DFT results

| formula | space group | system | method | remark | result | measured |
|---|---|---|---|---|---|---|
| VSe | #194 | - | r2SCAN | not the ground state | cell length a 3.789 Å; c-axis length 6.199 Å; calculated density 5.598 g/cm³; mean nearest-neighbor separation 2.681 Å; minimum first-shell distance around V 2.681 Å; d_max from V to its first coordination shell 3.099 Å | a = 3.66, c = 5.988 Å (B8_1) |
| sanmartinite (ZnWO4) | - | - | HSE06+BSE | - | refractive index n at 589 nm with electron-hole interaction 2.352 | refractive index 2.19 (single crystal, at 633 nm) |
| NbVO5 | P4/nmm | - | G0W0+BSE | - | binding energy of the lowest Q = 0 exciton 0.542 eV; refractive index n at 589 nm with electron-hole interaction 2.394 | - |
| Ta2Ti2S6TeSe | Cm | - | HSE06 | - | theoretical bandgap 0.00 eV | - |
| BaSrZnP2 | #36 | - | LDA | - | formation energy -1.02 eV per atom | - |
| Mg3SnSe2Te2 | #160 | - | r2SCAN | - | hole effective mass m_h* harmonically averaged over directions 0.499 mₑ | - |
| chalcopyrite CuGaS2 | I-42d | - | HSE06 | - | V/N 18.9 Å³ per atom | volume 18.75 Å³/atom (diffraction) |
| B2PAs | #122 | uniaxial strain ∥ [001]: +0.8% | r2SCAN+rVV10 | - | CBM effective mass 0.29 mₑ | - |
| InGa2Se4 | #111 | under biaxial strain of +2.4% in the (100) plane, other dimensions fixed | HSE06 | - | theoretical bandgap 0.00 eV | - |
| Li5PTe | P4/mmm | - | HSE12 | - | theoretical minimum vertical band gap 2.632 eV | - |
| Sn6S5 | #12 | uniaxial strain ∥ [001]: -0.8% | CHGNet 0.3.0 (machine-learned potential) | doubtful: it relaxed to a cell whose proportions differ from the given one's by over 8% | strain energy 0.020 meV per atom; uniaxial tensile stress (negative in compression) -0.031 GPa | - |
| TaNi2Al5 | #139 | - | PBEsol | - | B_0 150 GPa | - |
| MgMnSi | #129 | - | PET-OMat-S (machine-learned potential) | - | B_0 91 GPa | - |
| Mg3BN3 | #123 | ε = +1.5% along [001], all other strain components zero | r2SCAN | - | theoretical minimum vertical band gap 0.967 eV | - |
| GaB2As2Sb | #44 | (100) in-plane biaxial strain of +1% | r2SCAN+rVV10 | - | D(E) averaged from about 0.2 eV below to about 0.2 eV above E_F 0.114 states/eV per atom; strain energy 2.200 meV per atom; average in-plane stress (tensile positive) 2.048 GPa | - |
| HfSnS3Te | #156 | - | vdW-DF3-opt2 | - | D(E) averaged from about 0.2 eV below to about 0.2 eV above E_F 0.356 states/eV per atom | - |
| RbTlHg2Sb2 | #164 | - | PBEsol+D3(BJ) | doubtful: it includes the strain energy of another functional's geometry | formation energy -0.12 eV per atom | - |
| ordered Ga0.2Al0.8N | #87 | uniaxial strain ∥ [100]: -1.5% | r2SCAN | - | V/N 8.4 Å³ per atom | - |
| TiIrRhGa | #119 | - | OFR2 | - | D(E) averaged from about 0.2 eV below to about 0.2 eV above E_F 0.266 states/eV per atom; average Fermi velocity 6.658 10⁵ m/s | - |
| Co5CuAl4 | P4/mmm | - | PBEsol+SOC | - | total magnetic moment per atom 0.08 Bohr magnetons per atom | - |
| Pt2Si | #194 | - | PET-OMat-S (machine-learned potential) | - | V/N 15.2 Å³ per atom | Pt2Si (I4/mmm): volume 15.49 Å³/atom (diffraction) |
| Ni7Si | #225 | - | PBEsol+DMFT | - | largest screened d-shell local moment in the paramagnetic phase 0.262 Bohr magnetons; largest instantaneous d-electron local moment 1.043 Bohr magnetons; quasiparticle mass renormalization 1.861 | - |
| BiPTe | #62 | - | r2SCAN | - | V/N 29.9 Å³ per atom | - |
| TiCo6Pt5 | #65 | - | AM05 | - | total magnetic moment per atom 0.84 Bohr magnetons per atom | - |
| SiCl3 | R-3 | -0.8% biaxial strain in the (0001) plane | HSE06+D3 | - | strain along the (0001) plane normal 0.071 % | - |
| Na2BaSrB2O6 | C2/m | C2/m order with 40% unlike pairs | SevenNet-l3i5 (machine-learned potential) | - | V/N 13.4 Å³ per atom | - |
| ordered LaGe0.25Si0.75 | #25 | (001) in-plane biaxial strain of -0.75% | PBEsol | - | theoretical bandgap 0.00 eV | - |
| CaZrSi2O7 | #5 | - | MS2 | doubtful: it includes the strain energy of another functional's geometry | formation energy -3.24 eV per atom | - |
| Al6Si5 | #167 | - | QSGW | - | theoretical bandgap 1.05 eV | - |
| NaBe4As3 | #123 | - | PET-OMAD-S (machine-learned potential) | doubtful: the cell is unstable against strain in DFT | elastic modulus C11 141.0 GPa; elastic modulus C12 17.93 GPa; elastic modulus C13 17.20 GPa; elastic modulus C33 60.28 GPa; elastic modulus C44 -2.84 GPa | - |
| Ca2MgNi4Ga3 | #115 | - | SevenNet-0 (machine-learned potential) | - | formation energy -0.39 eV per atom | - |
| ordered In0.5Ga0.5BAs2 | #8 | under 5 GPa | r2SCAN | - | theoretical minimum vertical band gap 0.469 eV | - |